a hydrogen-like model (on r2SCAN's band mass) run on SSe2Zn3 [Cc], Al dopant on a Zn site (remark: a hydrogen-like estimate) finished: HSE06 donor ionization energy = 0.03 eV, deepest defect transition level measured from the nearer of the VBM and CBM (HSE06) = 0.03 eV
r²SCAN run on Sn2Y [Cmcm], (151) face (remark: perhaps lowered by a distortion) finished: surface energy γ = 0.9 J/m^2
RPBE run on Ni6TiZn5 [P2/m], (001) face finished: RPBE ΔE_ads(*H) = -0.36 eV, RPBE ΔE_ads(*S) = -1.30 eV, hydrogen adsorption energy minus sulfur adsorption energy calculated with the RPBE functional = 0.94 eV
the study of a defect (r2SCAN+rVV10, against HSE06's band edges) run on Bi3O2S3 [I4/mmm], interstitial Al finished: mid-gap defect formation energy in the most favourable chemical-potential limit = 2.28 eV, ΔEf of the interstitial (EF at mid-gap, μ of the pure element) = -3.02 eV
r²SCAN run on Ba3CuGa2 [C2/c] finished: V/N = 33 Å3/atom
the study of a defect (r2SCAN, against HSE06's band edges) run on Ga2MgN4Si [I-42m], native N interstitial finished: mid-gap defect formation energy in the most favourable chemical-potential limit = 5.38 eV, ΔEf of the interstitial (EF at mid-gap, μ of the pure element) = 4.35 eV
r2SCAN+rVV10 run on Br6Li2Mn [R-3], (10-17) face finished: surface energy γ = 0.2 J/m^2
r²SCAN run on Al2GaN3 [Cm] finished: computed minimum direct band gap = 3.89 eV [lab value: Al2GaN3 (alloy, P63mc): band gap = 4.87 eV (film, optical transmittance and reflectance)]
r²SCAN run on Ti2C [R-3m], no spin finished: computed band gap = 0.0 eV
r²SCAN run on NiGaF6 [R-3] finished: bulk modulus = 46 GPa
RPBE run on Y11Ge10 [I4/mmm], (101) surface finished: RPBE molecular adsorption energy of N2 = -1.37 eV
r2SCAN+rVV10 run on Cd2Mg2SeTe3 [C2] finished: mass density = 4.73 g/cm^3, ΔE vs. competing phases = 41 meV atom⁻¹, cohesive energy = 2.89 eV atom⁻¹
r²SCAN run on Cu16Se32Si8Sr7Yb [C2], (100) face finished: surface energy γ = 0.2 J/m^2
HSE run on KMo2O8Pr [C2/c] finished: formation enthalpy = -2.4 eV atom⁻¹
r²SCAN run on Ge3Ti4V [P-31m] finished: modulus of rigidity = 86 GPa, Young's modulus E = 215 GPa
r²SCAN run on NiRhY2 [Amm2] finished: net magnetic moment μ = 0.0 μB per atom
HSE run on BeCu2GeS4 [I-4] finished: computed minimum direct band gap = 2.31 eV
r²SCAN run on CuGa2Ta [P4/mmm], (212) face finished: work function = 4.4 eV
r²SCAN run on HgCdO2 [C2/m] finished: computed band gap = 0.9 eV
r2SCAN+rVV10 run on AgCuGeHgTe4 [I-4], (213) face finished: surface energy γ = 0.5 J/m^2
RPBE run on GaGeRe [P4/nmm], (001) face finished: RPBE ΔE_ads(*H) = -0.008 eV
DD-RSH-CAM with spin-orbit coupling run on MgCdZn2S4 [Pc] finished: offset of the lowest direct gap above the band gap calculated with DD-RSH-CAM = 0.00 eV
r²SCAN run on C3NbTi5 [C2/m] finished: formation enthalpy = -0.7 eV atom⁻¹
r²SCAN run on Ca3CuSr [P21/m], (001) face finished: surface energy γ = 0.4 J/m^2